Calculations on hexagonal MoZrN2 (space group P-6m2) with PET-OMat-S (machine-learned potential) (remark: without LO-TO splitting) yield an ω_max(Γ) of 560 cm-1.

Calculations on monoclinic La2Si2O7 (space group P2_1/m) (+1.5% biaxial strain in the (001) plane, other dimensions held) with DFT-r2SCAN yield a calculated lowest direct bandgap of 5.395 eV.

When Bi2Mg2Ba (P-3m1) is measured, the density is 5.95 g/cm³ (Al2CaSi2 type, X-ray density) and a = 4.86, c = 8.22 Å (diffraction). With DFT-PBE, we obtain for trigonal Bi2Mg2Ba (space group P-3m1) a mass density of 5.732 g/cc, a ⟨dNN⟩ of 3.105 angstrom, a cell length a of 4.922 angstrom, a c lattice constant of 8.340 angstrom and a mean distance between the bismuth site and the 4 closest atoms of 2.991 angstrom.

Calculations on YScInN3 (space group I4mm) (-3% biaxial strain in the (100) plane, other dimensions held) with DFT (LDA) yield a calculated lowest direct bandgap of 0.442 eV.

With PET-OMat-S (machine-learned potential), we obtain for trigonal EuBa2Si6 (space group P-3m1) a softest optical mode frequency at q = 0 (negative if unstable) of 62.98 cm-1.

With DFT-r2SCAN, we obtain for A15 V3Si (space group Pm-3n) (+1% biaxial strain in the (001) plane) a ΔE vs. the undeformed cell of 0.682 meV/atom and an average of the two in-plane principal stresses (tension taken as positive) of 2.034 GPa.

With PET-OMat-S+D3(BJ) (machine-learned potential), we obtain for In4BP3Sb2 (space group Cm) a softest optical mode frequency at q = 0 (negative if unstable) of -96.86 cm-1.

With MACE-MPA-0 (machine-learned potential), we obtain for tetragonal MgSrS2 (space group P4/mmm) a softest optical mode frequency at q = 0 (negative if unstable) of -137.6 cm-1.

With rev-vdW-DF2, we obtain for a sheet of NbSe2 (+2% uniaxial strain along a shortest lattice vector) a workfunction of 5.13 eV.

With DFT-PBE, we obtain for orthorhombic GeSnO3 (space group Amm2) (at 5 GPa) (remark: without LO-TO splitting) an ω_max(Γ) of 717 cm-1.

Calculations on monoclinic B4PSb3 (space group Cm) with DFT-PBEsol yield a mean distance between the boron site and the 4 closest atoms of 2.194 angstrom.

Calculations on monoclinic SnSi2Ge3 (space group Cc) (+1.5% biaxial strain in the (001) plane) with HSE06@PBE yield a calculated lowest direct bandgap of 0.698 eV.

Calculations on MnAs2O6 (space group P-31m) with revPBE yield a total magnetic moment per atom of 0.56 μ_B/atom.

Calculations on rhombohedral TiBe2GeO6 (space group R3) with DFT-PBE yield a mass density of 3.924 g/cc, a ⟨dNN⟩ of 1.661 angstrom, a cell length a of 4.844 angstrom, a c lattice constant of 14.65 angstrom and a mean distance between the beryllium site and the 6 closest atoms of 2.208 angstrom.

With DFT-PBEsol, we obtain for rhombohedral CoCuS2 (space group R-3m) (remark: doubtful: the gap is so narrow that the bands may be inverted) an electron effective mass of 0.42 m₀.

Calculations on C11b Ni2Ta (+0.75% biaxial strain in the (100) plane) with EAM (force field) yield a softest optical mode frequency at q = 0 (negative if unstable) of 167.1 cm-1.